Simulation summary

Calculations on sphalerite (zinc monosulfide) with RPBE yield an optical dielectric constant of 5.80. Experimentally, ZnS (F-43m) has an electronic permittivity of 5.14 (zincblende).

With B3LYP, we obtain for monoclinic lanthanum(III) phosphate (LaPO4) (P21/c) an optical dielectric constant of 3.13.

With revPBE+D3, we obtain for tetragonal spinel lithium zinc niobate an optical dielectric constant of 4.52.

With r²SCAN+D3, we obtain for monoclinic strontium gallate (SrGa2O4) (P21/c) an optical dielectric constant of 3.18.

Calculations on double perovskite Ca2AlNbO6 with PBE+D3 yield an optical dielectric constant of 4.58.

With r²SCAN, we obtain for scheelite-type sodium metaperiodate an optical dielectric constant of 2.96.

With BLYP, we obtain for double perovskite barium zinc tungstate an optical dielectric constant of 4.81.

With PBEsol+U, we obtain for Gd2CuO4 (I4/mmm) (on the r2SCAN+D4 structure) (remark: on the structure from r²SCAN+D4) an optical dielectric constant of 6.91. When it is measured, the electronic permittivity is 5.9 (single crystal, in the basal plane, 300 K, infrared reflectance).

Calculations on HoFeO3 (Pnma) with revPBE yield an optical dielectric constant of 10.4.

With PBEsol+U, we obtain for spinel zinc chromite (remark: on the crystal relaxed again in that, with a U of 2.8 eV on Cr) an optical dielectric constant of 5.23.

With HSE, we obtain for scheelite-type strontium tungsten oxide an optical dielectric constant of 3.18.

Calculations on natisite-type Li2TiGeO5 with revPBE+D3 yield an optical dielectric constant of 3.72.

With HSE06+D3, we obtain for CsCl-type caesium bromide an optical dielectric constant of 2.96. As measured, it has an electronic permittivity of 2.8 (CsCl type, infrared reflectivity oscillator fit).

Calculations on rock-salt CaO (Fm-3m) with HSE06+D3 yield an optical dielectric constant of 3.36. Experiment gives it an electronic permittivity of 3.28 (NaCl type).

With GGA-PBEsol, we obtain for trigonal Ba5Nb4O15 (P-3m1) an optical dielectric constant of 5.14.

With HSE, we obtain for rocksalt sodium fluoride (at the r²SCAN equilibrium geometry) (remark: on the structure from r²SCAN) an optical dielectric constant of 1.78. Experiment gives NaF (Fm-3m) an electronic permittivity of 1.7 (from n squared).

With HSE, we obtain for alpha-BiB3O6 (C2) an optical dielectric constant of 3.08. Measurements on BiB3O6 (C2) find an electronic permittivity of 2.9 (monoclinic, single crystal, along b, 300 K, polarized IR reflectivity).

With r²SCAN+D3, we obtain for xenotime terbium(III) phosphate an optical dielectric constant of 3.14.

With PBE0, we obtain for rocksalt rubidium chloride an optical dielectric constant of 2.19. Experiment gives it an electronic permittivity of 2.19.

Calculations on dolomite CaMg(CO3)2 (R-3) with r²SCAN+D3 yield an optical dielectric constant of 2.67.

Calculations on rhombohedral praseodymium orthoaluminate with GGA-PBEsol yield an optical dielectric constant of 4.68.

Calculations on 3C-SiC (F-43m) with HSEsol yield an optical dielectric constant of 6.39. When it is measured, the electronic permittivity is 6.5 (3C).

Calculations on cubic strontium dichloride with r²SCAN0 yield an optical dielectric constant of 2.65. Measurements on SrCl2 (Fm-3m) find an electronic permittivity of 2.86 (Lorentz-oscillator analysis of infrared reflectivity).

Calculations on langasite-type calcium tantalum gallium silicate with HSE06+D3 yield an optical dielectric constant of 3.15.